DFT results

gallium selenide (P-6m2, #187), -0.75% biaxial strain in the (0001) plane
functional: DFT (LDA)
computed largest eigenvalue gap in the neighborhood of the Fermi level: 0.727 eV
computed occupied-unoccupied gap: 0.727 eV
expt.: unstrained GaSe (layered bulk, P-6m2): band gap = 2.1 eV (photoluminescence)